Computed values

Task: estimate the SevenNet-l3i5 (machine-learned potential) result for Ta2VPd9 in No. 123.
Answer: elastic constant C44 71.42 GPa, Poisson's ratio (Hill average) 0.351, longitudinal speed of sound in a polycrystal 4.593 km/s, transverse speed of sound in a polycrystal 2.201 km/s and elastic Debye temperature 296.5 K

Q: What does evGW@r2SCAN give for antifluorite K2ReCl6 in No. 225 (under uniaxial strain of +3% in the [001] direction, other dimensions fixed) (remark: not the ground state)?
A: The calculated band gap is 4.81 eV.

Q: What does DFT (PBEsol) give for Cu4Ag3Sn3 in No. 156 ((0001) plane strained biaxially by -1.5%)?
A: The density of states within about 0.2 eV of the Fermi level is 0.363 states/eV per atom, the energy relative to the unstrained cell is 2.704 meV/atom and the mean in-plane stress, positive in tension is -1.556 GPa.

Task: estimate the DFT-LDA result for CO2 in P42/mnm (at 1.5 GPa) (remark: without LO-TO splitting).
Answer: highest zone-center phonon frequency 2369 cm⁻¹
Measurements on CO2 (alpha-CO2 (cubic), Pa-3) find a highest zone-centre phonon of 2344 cm⁻¹ (film, 65 K, infrared transmission spectroscopy).